DFT results

compound; symmetry; case; method; remark; result; measured
YAlO3; R32; -; WC; doubtful: it includes the strain energy of another functional's geometry; E_f -3.18 eV per atom; YAlO3 (perovskite, Pnma): formation enthalpy = -1813.4 kJ/mol, or -3.7589 eV/atom (298 K)
CdHgSSe; P3m1; uniaxial strain ε = -1.5% along [11-20]; DFT (LDA); -; "total energy per atom referenced to zero strain 0.647 meV per atom; stress along the uniaxial loading direction (positive for tension) -0.532 GPa"; -
SnSi3O8; Pmmm; +1% (001) biaxial strain; DFT-PBEsol; -; "unit-cell edge length a 2.844 Å; b-axis length 6.221 Å; unit cell dimension c 6.199 Å; volumetric mass density 5.011 g/cm3; mean nearest-neighbour (NN) spacing 1.820 Å; shortest bond length from Si to its first coordination sphere 1.733 Å"; -
AlPNAs; P-6m2; lattice fixed to that of AlBNAs; DFT-PBEsol; -; "density of electronic states g(E) within roughly 0.2 eV on either side of the Fermi level 0.211 states/eV per atom; average Fermi velocity 12.24 10⁵ m/s"; -
B2 CoFe; Pm-3m; -; DFT-PBEsol; -; "density of electronic states g(E) within roughly 0.2 eV on either side of the Fermi level 0.635 states/eV per atom; average Fermi velocity 4.185 10⁵ m/s; degree of spin polarisation around EF -50.72 %; largest single-site spin moment (m_max) 2.822 Bohr magnetons"; ordered moment = 3 μB (B2, for Fe, ordered alloy, approximate value, polarised neutron diffraction)
LaLuO3; Pnma; -; DFT-PBE; -; "unit-cell edge length a 6.009 Å; b-axis length 8.401 Å; unit cell dimension c 5.825 Å; volumetric mass density 8.175 g/cm3; mean nearest-neighbour (NN) spacing 2.240 Å"; -
NiCuAl2; P4/mmm; -; DFT-PBE; -; "unit-cell edge length a 2.935 Å; unit cell dimension c 5.891 Å; volumetric mass density 5.768 g/cm3; mean nearest-neighbour (NN) spacing 2.525 Å"; -
CuCd; Pm-3m; -; DFT (r2SCAN); without LO-TO splitting; highest-frequency Γ mode without LO–TO splitting 164 1/cm; -
Mn2TeSe; P3m1; magnetic moments reversed on every other (11-20) plane; DFT-PBEsol; -; V/N 25.6 A^3/atom; -
ScInAl2N4; P3m1; pressure: 4.5 GPa; HSE03; -; calculated E_gap 2.58 eV; -
Pd2SiGe; P21; -; DFT-PBE; -; "unit-cell edge length a 4.966 Å; b-axis length 4.722 Å; unit cell dimension c 5.416 Å; volumetric mass density 8.250 g/cm3; mean nearest-neighbour (NN) spacing 2.501 Å; β (conventional cell) 96.41 deg"; -
InScO3; R3m; -; MACE-MPA-0 (machine-learned potential); -; lowest zone-center optical phonon frequency (negative if imaginary) -137.2 1/cm; -
Cu2ZnSnSe4; Amm2; -; DFT-PBE; -; calculated E_gap 0.00 eV; Cu2ZnSnSe4 (I-4): band gap = 1.0 eV
CoAl; Cm; -; DFT (LDA); -; "density of electronic states g(E) within roughly 0.2 eV on either side of the Fermi level 0.834 states/eV per atom; largest single-site spin moment (m_max) 0.020 Bohr magnetons"; -
SiC; I-4m2; +2% (001) biaxial strain; DFT-PBEsol; doubtful; total energy per atom referenced to zero strain 6.063 meV per atom; -
MnI2; C2/m; uniaxial ε_[010] = +3.6%, ε⊥ = 0; DFT (LDA); doubtful; hole effective mass mh* harmonically averaged over directions 0.708 m0; -
marcasite-type RuAs2; Pnnm; +2% (001) biaxial strain; SevenNet-l3i5+D3(BJ) (machine-learned potential); -; V/N 17.1 A^3/atom; unstrained RuAs2 (Pnnm): volume = 16.61 Å³/atom (diffraction)
Ca2CdH6; I4/mmm; -; PET-OMAD-S (machine-learned potential); without LO-TO splitting; highest-frequency Γ mode without LO–TO splitting 1351 1/cm; -
alpha-LiAlO2; R-3m; -1% uniaxial strain along [0001]; DFT (r2SCAN); -; εs 10.7; -
WO3; Pm-3m; uniaxial strain ε = -1.5% along [111]; DFT-PBE; -; "total energy per atom referenced to zero strain 1.854 meV per atom; stress along the uniaxial loading direction (positive for tension) -2.809 GPa"; -
Ga3TeS2; -; sheet; HSE06@PBE; -; ionisation energy 6.08 eV; -
PtTe; R-3m; -; r2SCAN+D3(BJ); -; V/N 22.8 A^3/atom; volume = 22.65 Å³/atom (diffraction)
GeSSe; -; 2D form, lattice fixed to that of SnSSe; hybrid DFT (HSE06); -; calculated E_gap 0.93 eV; -
ZnSO4; F-43m; at 3 GPa; DFT-PBEsol; -; calculated E_gap 4.64 eV; -
Ba2LaNbSe6; C2/m; -; DFT-PBE; -; V/N 31.3 A^3/atom; -
L12-ordered CoPd3; -; -; PW91; doubtful; "density of electronic states g(E) within roughly 0.2 eV on either side of the Fermi level 1.622 states/eV per atom; average Fermi velocity 2.192 10⁵ m/s"; -
FeCo2Ni; P4mm; -; DFT-PBEsol; -; magnetization M 1.63 Bohr magnetons per atom; -
InGa3S4; P3m1; +1% (0001) biaxial strain; vdW-DF-cx; -; conduction-band effective mass 0.18 m0; -
cubic BaTiO3; Pm-3m; +3% uniaxial strain along [111], other dimensions held; DFT (LDA); -; calculated E_gap 1.63 eV; unstrained BaTiO3 (Pm-3m): band gap = 3.41 eV (thermal gap from high-temperature equilibrium conductivity (above 600 C), conductivity minimum vs PO2)
TiHfNbN3; P3m1; -; BLYP; -; density of electronic states g(E) within roughly 0.2 eV on either side of the Fermi level 0.391 states/eV per atom; -
Li2HOCl; Pnma; -; DFT-PBEsol; -; first-shell Li bond distance (max.) 1.929 Å; -
SrCoIn4; Pmma; -; DFT-PBE; -; E_f -0.21 eV per atom; -